Computed values

formula  symmetry  method  result  measured
Sr2SnO4  P42/ncm  DD-RSH-CAM  calculated widest gap near the Fermi level 6.198 eV; calculated gap between filled and empty levels 6.198 eV  Sr2SnO4 (Cmce): optical gap = 4.6 eV (roughly, at an unstated temperature, by optical absorption)
Sc3Ta2NbC6  C2/m, #12  SevenNet-l3i5 (machine-learned potential)  energy of formation -0.71 eV/atom  -